Simulation summary

MS2 run on PtTe (space group R-3m, rhombohedral) finished: ΔE_f = -0.37 eV/atom
vdW-DF2 run on Cs2W3O9(TeO3) (space group P63, hexagonal) finished: cell length a = 7.505 angstrom, c-axis length = 12.847 angstrom [experiment: a = 7.328, c = 12.408 Å (296 K, diffraction)]
RPBE run on szomolnokite (FeSO4·H2O) (space group C2/c, monoclinic) finished: G (polycrystalline average) = 20.9 GPa, isotropic Young's modulus = 52.9 GPa, isotropic Poisson's ratio = 0.265, C11 = 79.9 GPa, C12 = 43.0 GPa, C13 = 18.2 GPa
HSE run on CsDyZnTe3 (space group Cmcm, orthorhombic), geometry optimized at the r²SCAN+rVV10 level (remark: 4f levels left out) finished: theoretical energy band gap = 2.03 eV [experiment: band gap = 2.12 eV (orthorhombic, approximate)]
PBE0 run on HfRh3 (space group Pm-3m, cubic) finished: mean atomic volume = 14.9 A^3/atom [experiment: volume = 14.96 Å³/atom (diffraction)]
TASK run on carlinite (thallous sulfide), geometry optimized at the r²SCAN+rVV10 level finished: theoretical direct gap E_g^dir = 2.05 eV [experiment: band gap = 1.12 eV (anti-CdI2-type superstructure, optical absorption)]
PBE+D3 run on Al (space group Fm-3m) finished: B_0 = 88 GPa [experiment: bulk modulus = 77 GPa (polycrystal, rolled)]
GGA-PBEsol run on vacancy-ordered double perovskite cesium tin(IV) bromide (space group Fm-3m, cubic) finished: cell length a = 10.813 angstrom [experiment: a = 10.8 Å]
HSEsol run on CsMnBr3 (space group P63/mmc) finished: theoretical energy band gap = 4.67 eV
rVV10 run on tetragonal tungsten disilicide finished: mean atomic volume = 13.9 A^3/atom [experiment: volume = 13.48 Å³/atom (diffraction)]
r2SCAN+D4 run on PdH (palladium hydride) (space group Fm-3m, cubic) finished: C33 = 240 GPa, C44 = 71.3 GPa, C66 = 71.3 GPa
HSE run on Cs2SnI6 (space group Fm-3m) (remark: the highest of several) finished: ω_LO(q → 0) = 178 1/cm
r²SCAN run on Cs2PdSe8 (space group I41/acd, tetragonal) finished: cell length a = 15.246 angstrom, c-axis length = 13.188 angstrom
LAK run on vacancy-ordered double perovskite Rb2TeBr6 (space group Fm-3m), on the r2SCAN+rVV10 structure finished: theoretical energy band gap = 2.08 eV [experiment: optical gap = 2.07 eV (powder, UV-visible absorption edge)]
MS2 run on B20 iron germanide (space group P213, cubic) finished: mean atomic volume = 12.1 A^3/atom [experiment: volume = 12.89 Å³/atom (diffraction)]
vdW-DF-cx run on Cr2SiO4 (chromium(II) orthosilicate) (space group Fddd, orthorhombic) finished: mean atomic volume = 10.7 A^3/atom [experiment: volume = 10.89 Å³/atom (diffraction)]